Calculated properties

crystal & symmetry & system & theory & mean atomic volume [Å³ per atom] & experimental value \\
\hline
C6H8N8O8 & C2/m & at 6 GPa & HSE06+D3 & 8 & C6H8N8O8 (C2/m) at ambient pressure: volume 9.69 Å³/atom (294 K, diffraction) \\